DFT results

compound  space group  system  method  remark  result  observed
cubic Pd3In  #221  +1.6% axial strain along [111] at fixed cross-section  DFT-PBEsol  -  density of states within about 0.2 eV of the Fermi level 0.836 states/eV per atom; mean Fermi velocity 3.472 10⁵ m/s; energy relative to the unstrained cell 2.940 meV/atom; uniaxial stress, positive in tension 4.081 GPa  -
B19 TiAu  Pmma  -0.75% uniaxial strain along [010]  DFT-PBEsol  -  density of states within about 0.2 eV of the Fermi level 0.977 states/eV per atom; mean Fermi velocity 3.190 10⁵ m/s; spin polarisation near the Fermi level 7.12 %; largest spin moment on one atom 0.395 μB; energy relative to the unstrained cell 0.257 meV/atom; uniaxial stress, positive in tension -0.559 GPa  unstrained TiAu (orthorhombic Pmma): ordered moment = 0.15 μB (for Ti, neutron diffraction)
orthorhombic V5CdC2  #71  -  hybrid DFT (HSE06)  -  density of states within about 0.2 eV of the Fermi level 0.374 states/eV per atom  -
monoclinic GeSn8C  #8  -  DFT-PBEsol  -  density of states within about 0.2 eV of the Fermi level 0.142 states/eV per atom  -
AlB2-type plutonium diboride  #191  under uniaxial strain of +1% in the [0001] direction  DFT-PBEsol  not the ground state  density of states within about 0.2 eV of the Fermi level 1.769 states/eV per atom; mean Fermi velocity 1.356 10⁵ m/s; spin polarisation near the Fermi level 71.43 %; largest spin moment on one atom 3.644 μB; energy relative to the unstrained cell 1.154 meV/atom; uniaxial stress, positive in tension 3.002 GPa  -
MnAu2Sn  Fm-3m  +1.5% uniaxial strain along [111], other dimensions held  MS1  -  density of states within about 0.2 eV of the Fermi level 0.257 states/eV per atom; mean Fermi velocity 9.551 10⁵ m/s; spin polarisation near the Fermi level -34.73 %; largest spin moment on one atom 4.181 μB  -
tetragonal HfMnAg  #107  -  MS-PBEl  -  density of states within about 0.2 eV of the Fermi level 0.630 states/eV per atom; mean Fermi velocity 3.884 10⁵ m/s; spin polarisation near the Fermi level -53.67 %; largest spin moment on one atom 3.584 μB  -
AgSn2InTe4  P2/m  +1.5% biaxial strain in the (100) plane  DFT (r2SCAN)  -  density of states within about 0.2 eV of the Fermi level 0.379 states/eV per atom; energy relative to the unstrained cell 2.430 meV/atom; mean in-plane stress, positive in tension 0.927 GPa  -
hexagonal gallium arsenide  #194  keeping the AlAs lattice  DFT (r2SCAN)  -  density of states within about 0.2 eV of the Fermi level 0.356 states/eV per atom; mean Fermi velocity 8.125 10⁵ m/s  -
tetragonal Y4Ir3Au  #123  at 1.5 GPa  DFT-PBEsol  doubtful  density of states within about 0.2 eV of the Fermi level 0.434 states/eV per atom  -
orthorhombic Y3AgPd2Si2Ge  #38  under uniaxial strain of +1% in the [100] direction  DFT (r2SCAN)  -  density of states within about 0.2 eV of the Fermi level 0.529 states/eV per atom; energy relative to the unstrained cell 0.591 meV/atom; uniaxial stress, positive in tension 0.924 GPa  -
monoclinic Fe2Pd3Ni3  #6  -  LAK  -  density of states within about 0.2 eV of the Fermi level 0.650 states/eV per atom; spin polarisation near the Fermi level -62.31 %; largest spin moment on one atom 3.078 μB  -
rhombohedral Ag7Cu  #166  (0001) in-plane biaxial strain of -2%  DFT (r2SCAN)  -  density of states within about 0.2 eV of the Fermi level 0.253 states/eV per atom; mean in-plane stress, positive in tension -4.068 GPa  -
monoclinic Au6CuAl2  #12  -  DFT (r2SCAN)  -  density of states within about 0.2 eV of the Fermi level 0.265 states/eV per atom  -
AgVS2  P63/mmc  -  DFT (r2SCAN)  -  density of states within about 0.2 eV of the Fermi level 0.527 states/eV per atom  -
orthorhombic ScSe3  #63  -  LAK  -  density of states within about 0.2 eV of the Fermi level 0.147 states/eV per atom  -
tetragonal MgY2  #139  keeping the MgLa2 lattice  hybrid DFT (HSE06)  -  density of states within about 0.2 eV of the Fermi level 0.938 states/eV per atom; mean Fermi velocity 2.976 10⁵ m/s; shear modulus (Hill average) 24.55 GPa; Young's modulus (Hill average) 55.61 GPa; elastic constant C11 42.80 GPa; elastic constant C12 15.30 GPa  -
monoclinic Mo5Co3Ni2  #8  at 10 GPa  DFT-PBEsol  -  density of states within about 0.2 eV of the Fermi level 1.071 states/eV per atom  -
V2IrNi2Si4  P3m1  -  DFT (LDA)  -  density of states within about 0.2 eV of the Fermi level 0.694 states/eV per atom; spin polarisation near the Fermi level 18.35 %; largest spin moment on one atom 0.414 μB  -
monoclinic Co2Nb3Ge4  #12  keeping the Co2Hf3Ge4 lattice  hybrid DFT (HSE06)  -  density of states within about 0.2 eV of the Fermi level 0.404 states/eV per atom; spin polarisation near the Fermi level 10.28 %; largest spin moment on one atom 1.306 μB  -
tetragonal La2Ir3CuGa4  #115  (110) in-plane biaxial strain of +2%  DFT (r2SCAN)  -  density of states within about 0.2 eV of the Fermi level 0.670 states/eV per atom; energy relative to the unstrained cell 3.618 meV/atom; mean in-plane stress, positive in tension 1.580 GPa  -
orthorhombic Zr2Co2Au  #71  -  DFT (r2SCAN)  doubtful: the cells may be in different spin or electronic states, so their differences needn't come from the stated change  density of states within about 0.2 eV of the Fermi level 0.549 states/eV per atom  -
tetragonal ScCu2GeP  #107  -  DFT (r2SCAN)  -  density of states within about 0.2 eV of the Fermi level 0.462 states/eV per atom  -
tetragonal SrPdAgAsSb  #129  keeping the SrPdCuAsSb lattice  DFT (r2SCAN)  -  density of states within about 0.2 eV of the Fermi level 0.342 states/eV per atom  -
TiPt2Se4Te2  Cm  on the lattice of ZrPt2Se4Te2  rev-vdW-DF2  -  density of states within about 0.2 eV of the Fermi level 0.302 states/eV per atom  -
trigonal AuNi2InSn4  #164  (11-20) in-plane biaxial strain of +1%  optB88-vdW  -  density of states within about 0.2 eV of the Fermi level 0.432 states/eV per atom  -
tetragonal MnCu2Ga  #123  -  LDA+SOC  not the ground state  density of states within about 0.2 eV of the Fermi level 0.716 states/eV per atom; largest spin moment on one atom 2.706 μB; largest orbital moment on one atom, in size 0.022 μB  -
antiperovskite La3InN  #221  (001) in-plane biaxial strain of +4.5%  WC+SOC  -  density of states within about 0.2 eV of the Fermi level 0.568 states/eV per atom  -
Rh3Zn2Sb  P-3m1  -  mBEEF  -  density of states within about 0.2 eV of the Fermi level 0.525 states/eV per atom  -
Ba2NiCuAs2  P-6m2  on the lattice of Sr2NiCuAs2  PBEsol+SOC  -  density of states within about 0.2 eV of the Fermi level 0.602 states/eV per atom  -
tetragonal TiTaCo4Ag2  #115  -  PBEsol+SOC  -  density of states within about 0.2 eV of the Fermi level 0.624 states/eV per atom; largest spin moment on one atom 0.326 μB; largest orbital moment on one atom, in size 0.024 μB  -
monoclinic WCo2  #12  at 12 GPa  rMS-RPBEl  -  density of states within about 0.2 eV of the Fermi level 0.985 states/eV per atom  -